Calculations on W3MoSe4Te4 in Pmm2 (-2% uniaxial strain along [001]) with rev-vdW-DF2 (remark: doubtful) yield a hole mass (harmonic mean over directions) of 1.147 m_e.
With vdW-DF-cx, we obtain for a 2D slab of V2FeO6 a density of states within about 0.2 eV of the Fermi level of 0.706 states/eV per atom, a spin polarisation near the Fermi level of -53.40 % and a largest spin moment on one atom of 3.126 μB.
With DFT-r2SCAN, we obtain for HfTi5C3N3 in Cm (+2.4% biaxial strain in the (100) plane) a lattice constant a of 13.28 Å, a lattice constant b of 3.139 Å, a lattice constant c of 6.291 Å, a density of 6.465 g/cm³, a mean distance to the nearest neighbour of 2.120 Å and a shortest distance from N to its first shell of neighbours of 2.089 Å.
With DFT-PBEsol, we obtain for Au2BiSn in P-6m2 a resistivity times mean free path, ρλ (in the basal plane) of 10.20 10⁻¹⁶ Ω m², a resistivity times mean free path, ρλ (along c) of 12.72 10⁻¹⁶ Ω m², a Poisson's ratio (Hill average) of 0.390, a longitudinal speed of sound in a polycrystal of 3.073 km/s, a transverse speed of sound in a polycrystal of 1.305 km/s and an elastic Debye temperature of 152.4 K.
Calculations on TiW2NbC4 in Pmm2 (at 10 GPa) with DFT-PBE yield a density of states within about 0.2 eV of the Fermi level of 0.604 states/eV per atom.
Calculations on K4ZnHgCl8 in Pm with DFT-PBEsol yield a volume of 29 Å³/atom.
Calculations on LaSrAlTiO6 in F-43m with SevenNet-0 (machine-learned potential) yield a formation energy of -3.2 eV/atom.
With DFT (LDA), we obtain for ordered Hg3P0.5As0.5 in P-6m2 (remark: doubtful: it includes the strain energy of another functional's geometry) a formation energy of 0.4 eV/atom.
Calculations on Ba2FeNbO6 (BFN) in P4/mmm (+3.6% uniaxial strain along [001], other dimensions held) with DFT-PBEsol (remark: not the ground state) yield a magnetic moment of 0.4 μB/atom.
Calculations on NbVN2 in P3m1 with PET-OMat-S (machine-learned potential) yield a lowest optical phonon at the zone centre (negative if imaginary) of 124.8 cm⁻¹.
Calculations on ordered In0.5Ga0.5Se in I222 with PET-OMAD-S (machine-learned potential) yield a volume of 24 Å³/atom.
With DFT-PBE, we obtain for tetragonal PbTiO3 in P4mm a volume of 14 Å³/atom. Experiment gives PbTiO3 (P4mm) a volume of 12.66 Å³/atom (90 K, diffraction).
Calculations on NaAlNBr in R3m (at 3 GPa) with DFT-PBEsol yield a lattice constant a of 3.739 Å, a lattice constant c of 20.41 Å, a density of 2.901 g/cm³, a mean distance to the nearest neighbour of 2.072 Å, a shortest distance from N to its first shell of neighbours of 1.686 Å and a longest distance from N to its first shell of neighbours of 1.686 Å.
With HSE06@PBE, we obtain for MgCdSSe in Pmm2 (-1% uniaxial strain along [010]) a theoretical band gap of 2.6 eV.
Calculations on IrNi3Si8 in R-3m with DFT-r2SCAN yield a theoretical band gap of 0.0 eV.
With revTPSS, we obtain for MnS (manganese(II) sulfide) in R-3m (+1.6% biaxial strain in the (0001) plane) a magnetic moment of 0.0 μB/atom.
With DFT-PBE, we obtain for Na2PtC2 in P-3m1 a volume of 19 Å³/atom.
Calculations on MoWS4 in P-6m2 (+1.6% biaxial strain in the (0001) plane, other dimensions held) with optB88-vdW yield an electron effective mass of 0.66 m_e.
Calculations on NbMn2Al in Fm-3m with DFT-PBEsol yield a volume of 13 Å³/atom.
Calculations on Cs2AgInBr3Cl3 in Cmcm with DFT-PBEsol yield a bulk modulus of 25 GPa.
Calculations on ZrWSi in Ima2 with DFT (LDA) yield a density of states within about 0.2 eV of the Fermi level of 0.538 states/eV per atom.
Calculations on BaCaTi2O6 in Pmm2 with DFT-PBEsol yield a formation energy of -3.2 eV/atom.
Calculations on Ni3ISn2N in R3m with MACE-MPA-0 (machine-learned potential) yield an elastic constant C44 of 25.79 GPa.
With PBE+D3(BJ), we obtain for Mg2CdCaSe4 in Cm (+3% biaxial strain in the (001) plane) an electron effective mass of 0.19 m_e.
Calculations on ZrGe3O8 in Cmmm with r2SCAN+rVV10 yield a volume of 10 Å³/atom.
With DFT-PBEsol, we obtain for Li2Mg4CoAu in R-3m (-2.4% uniaxial strain along [0001]) a mean transverse strain of 0.423 %.
Calculations on Er3Mn4Al4 in Immm with DFT-PBE yield a lattice constant a of 4.527 Å, a lattice constant b of 6.275 Å and a lattice constant c of 14.13 Å.
With DFT-PBEsol, we obtain for Hf3NbO8 in Amm2 a longest distance from Hf to its first shell of neighbours of 2.379 Å.
With DFT-PBE, we obtain for CdHgSe2 in P-4m2 (-3% biaxial strain in the (001) plane) a lattice constant a of 4.283 Å, a lattice constant c of 6.483 Å, a density of 6.577 g/cm³, a mean distance to the nearest neighbour of 2.680 Å, a shortest distance from Se to its first shell of neighbours of 2.673 Å and a longest distance from Se to its first shell of neighbours of 2.698 Å.
With SevenNet-0 (machine-learned potential), we obtain for LiHf5 in P-62m a formation energy of 0.1 eV/atom.
With PET-OMat-S (machine-learned potential), we obtain for Ruddlesden-Popper barium orthoplumbate (at 15 GPa) (remark: without LO-TO splitting) a highest zone-center phonon of 694 cm-1.
Calculations on LaLuF6 in P2/m with DFT-PBEsol yield a bulk modulus of 77 GPa.